Calculated properties

GGA-PBEsol predicts that Ba2UAu2S5 in C2/m has a ρ of 7.366 g/cm3, a mean nearest-neighbor separation of 2.615 Å, a lattice parameter a of 13.57 Å, a b-axis length of 4.120 Å, a lattice parameter c of 9.639 Å and an angle between the a and c axes of the conventional cell of 116.8 deg.

rVV10 predicts that HfVSn2S8 in P3m1 (spins alternating (10-10) planes) has a ρ of 4.520 g/cm3 and a mean nearest-neighbor separation of 2.529 Å.

GGA-PBEsol predicts that sulvanite NbCu$_3$Te$_4$ in No. 215 has a ρ of 6.546 g/cm3, a mean nearest-neighbor separation of 2.590 Å, a lattice parameter a of 5.862 Å and a mean distance between the copper site and the 6 closest atoms of 2.697 Å. Measurements on NbCu3Te4 (P-43m) find a = 5.923 Å (powder).

HSE06 predicts that Cd$_2$MgSe$_3$ in No. 71 has a ρ of 6.058 g/cm3, a mean nearest-neighbor separation of 2.785 Å, a lattice parameter a of 3.974 Å, a b-axis length of 5.619 Å, a lattice parameter c of 11.93 Å and a mean distance between the cadmium site and the 6 closest atoms of 2.829 Å.

r²SCAN predicts that La2LuNi9 in R-3m has a ρ of 9.340 g/cm3, a mean nearest-neighbor separation of 2.535 Å, a lattice parameter a of 4.915 Å, a lattice parameter c of 25.01 Å and a mean distance between the lutetium site and the 20 closest atoms of 3.077 Å.

GGA-PBEsol predicts that CuAlS2 in P63/mmc has a ρ of 3.521 g/cm3, a mean nearest-neighbor separation of 2.191 Å, a lattice parameter a of 3.517 Å, a lattice parameter c of 13.62 Å and a mean distance between the aluminum site and the 6 closest atoms of 2.402 Å. Experiment gives CuAlS2 (chalcopyrite, I-42d) a density of 3.47 g/cm³.

r²SCAN gives Ca$_3$Mg$_2$Au$_2$P$_4$ in No. 164 a ρ of 4.890 g/cm3, a mean nearest-neighbor separation of 2.665 Å, a lattice parameter a of 4.250 Å, a lattice parameter c of 14.91 Å and a mean distance between the gold site and the 3 closest atoms of 2.454 Å.

HSE06 predicts that InSiGe$_2$C$_3$N in No. 6 has a ρ of 5.755 g/cm3, a mean nearest-neighbor separation of 1.926 Å, a lattice parameter a of 5.338 Å, a b-axis length of 3.233 Å, a lattice parameter c of 5.655 Å and an angle between the a and c axes of the conventional cell of 90.38 deg.

GGA-PBEsol gives HfFeAuSi$_2$ in No. 119 a ρ of 11.01 g/cm3, a mean nearest-neighbor separation of 2.436 Å, a lattice parameter a of 3.781 Å, a lattice parameter c of 10.28 Å and a mean distance between the gold site and the 4 closest atoms of 2.377 Å.

r2SCAN+rVV10 predicts that AgCuSe6 in C2/m has a ρ of 5.478 g/cm3, a mean nearest-neighbor separation of 2.381 Å, a b-axis length of 3.758 Å, a lattice parameter c of 7.222 Å, an angle between the a and c axes of the conventional cell of 98.82 deg and an average first-shell bond length around the Se site of 2.365 Å.

r²SCAN gives Na$_2$PbGe$_2$Te$_4$ in No. 12 a ρ of 5.573 g/cm3, a mean nearest-neighbor separation of 2.922 Å, a lattice parameter a of 17.23 Å, a b-axis length of 4.182 Å, a lattice parameter c of 8.566 Å and an angle between the a and c axes of the conventional cell of 118.6 deg.

r²SCAN gives BaAl2NbO6 in I-42m a ρ of 5.974 g/cm3, a mean nearest-neighbor separation of 2.017 Å, a lattice parameter a of 5.246 Å, a lattice parameter c of 7.681 Å and a mean distance between the niobium site and the 4 closest atoms of 2.092 Å.

r²SCAN predicts that Zn2LuSbO6 in C2/m has a ρ of 7.398 g/cm3, a mean nearest-neighbor separation of 1.970 Å, a lattice parameter a of 9.400 Å, a b-axis length of 5.709 Å, a lattice parameter c of 5.239 Å and an angle between the a and c axes of the conventional cell of 123.3 deg.

HSE06 predicts that NaPbLaBr$_6$ in No. 143 has a ρ of 5.336 g/cm3, a mean nearest-neighbor separation of 3.072 Å, a lattice parameter a of 8.074 Å, a lattice parameter c of 4.677 Å and a mean distance between the lead site and the 9 closest atoms of 3.232 Å.

r2SCAN+D3(BJ) gives ZrNbSn2Se8 in Pm a ρ of 5.668 g/cm3, a mean nearest-neighbor separation of 2.637 Å, a lattice parameter a of 6.719 Å, a b-axis length of 3.736 Å, a lattice parameter c of 12.29 Å and an angle between the a and c axes of the conventional cell of 90.11 deg.

GGA-PBEsol predicts that Cs$_2$KRuC$_6$N$_6$ in No. 225 has a ρ of 2.287 g/cm3, a mean nearest-neighbor separation of 1.698 Å, a lattice parameter a of 11.78 Å and a mean distance between the potassium site and the 6 closest atoms of 2.704 Å.

r²SCAN gives dizirconium silicide (Zr$_2$Si) in No. 194 a ρ of 6.151 g/cm3, a mean nearest-neighbor separation of 2.797 Å, a lattice parameter a of 4.792 Å, a lattice parameter c of 5.716 Å and a min. NN distance for Zr of 2.767 Å. Experiment gives Zr2Si (C16, I4/mcm) a density of 6 g/cm³.

rev-vdW-DF2 predicts that W$_2$VS$_4$Se$_2$ in No. 156 (spins alternating (10-10) planes) has a ρ of 6.821 g/cm3 and a mean nearest-neighbor separation of 2.436 Å.

r²SCAN predicts that Ge$_2$Pb$_7$C$_3$ in No. 8 has a ρ of 9.161 g/cm3, a mean nearest-neighbor separation of 2.370 Å, a lattice parameter a of 20.50 Å, a b-axis length of 3.483 Å, a lattice parameter c of 9.137 Å and an angle between the a and c axes of the conventional cell of 114.9 deg.

r²SCAN gives MoV2C in Cmcm a ρ of 7.721 g/cm3, a mean nearest-neighbor separation of 2.213 Å, a lattice parameter a of 3.039 Å, a b-axis length of 8.720 Å, a lattice parameter c of 6.811 Å and a mean distance between the molybdenum site and the 15 closest atoms of 2.724 Å.

rev-vdW-DF2 gives Hf$_2$VTe$_6$ in No. 12 a ρ of 7.409 g/cm3, a mean nearest-neighbor separation of 2.806 Å, a lattice parameter a of 17.66 Å, a b-axis length of 3.817 Å, a lattice parameter c of 8.256 Å and an angle between the a and c axes of the conventional cell of 109.1 deg.

r²SCAN gives CaLaN in No. 129 a ρ of 3.884 g/cm3, a mean nearest-neighbor separation of 2.846 Å, a lattice parameter a of 4.538 Å, a lattice parameter c of 8.013 Å and a mean distance between the calcium site and the 9 closest atoms of 3.726 Å.

HSE06 gives Zr$_4$Rh$_4$Sb$_3$As in No. 215 a ρ of 8.425 g/cm3, a mean nearest-neighbor separation of 2.679 Å, a lattice parameter a of 6.213 Å and a mean distance between the zirconium site and the 4 closest atoms of 2.690 Å.

r²SCAN gives V$_2$PtPdGa$_2$ in No. 187 (remark: not the ground state; doubtful) a ρ of 10.52 g/cm3, a mean nearest-neighbor separation of 2.467 Å, a lattice parameter a of 4.352 Å, a lattice parameter c of 5.226 Å and a mean distance between the vanadium site and the 14 closest atoms of 2.802 Å.

r²SCAN predicts that Cd3SeTe2 in P-3m1 has a ρ of 7.019 g/cm3, a mean nearest-neighbor separation of 2.958 Å, a lattice parameter a of 4.201 Å, a lattice parameter c of 10.39 Å and an average first-shell bond length around the Cd site of 2.972 Å.

r2SCAN+D3(BJ) gives Nb$_2$Sn$_2$S$_7$Se in No. 156 a ρ of 4.712 g/cm3, a mean nearest-neighbor separation of 2.545 Å, a lattice parameter a of 3.469 Å, a lattice parameter c of 24.58 Å and a mean distance between the tin site and the 6 closest atoms of 2.571 Å.

HSE06+D3 predicts that C$_4$H$_{10}$N$_4$S$_2$ in No. 2 (at 4 GPa) has a ρ of 1.770 g/cm3, a mean nearest-neighbor separation of 1.134 Å and an average first-shell bond length around the S site of 1.682 Å.

GGA-PBEsol gives RuCu$_4$Al$_2$ in No. 107 a ρ of 7.593 g/cm3, a mean nearest-neighbor separation of 2.534 Å, a lattice parameter a of 2.681 Å, a lattice parameter c of 24.90 Å and a mean distance between the ruthenium site and the 12 closest atoms of 2.632 Å.

r²SCAN gives Zr5Se3S in Cm a ρ of 6.141 g/cm3, a mean nearest-neighbor separation of 2.715 Å, a lattice parameter a of 14.68 Å, a b-axis length of 3.636 Å, a lattice parameter c of 10.23 Å and an angle between the a and c axes of the conventional cell of 134.1 deg.

HSE06 predicts that PbZn$_2$Se$_2$Te in No. 156 has a ρ of 5.832 g/cm3, a mean nearest-neighbor separation of 2.611 Å, a lattice parameter a of 4.180 Å, a lattice parameter c of 23.47 Å and a mean distance between the lead site and the 4 closest atoms of 3.022 Å.

GGA-PBEsol gives La$_2$Dy$_2$Ge$_2$O in No. 139 a ρ of 7.649 g/cm3, a mean nearest-neighbor separation of 2.660 Å, a lattice parameter a of 4.537 Å, a lattice parameter c of 16.12 Å and a mean distance between the dysprosium site and the 2 closest atoms of 2.268 Å.

r²SCAN predicts that V$_5$RhIn$_2$ in No. 115 has a ρ of 8.106 g/cm3, a mean nearest-neighbor separation of 2.514 Å, a lattice parameter a of 4.915 Å, a lattice parameter c of 4.980 Å and a mean distance between the indium site and the 12 closest atoms of 2.760 Å.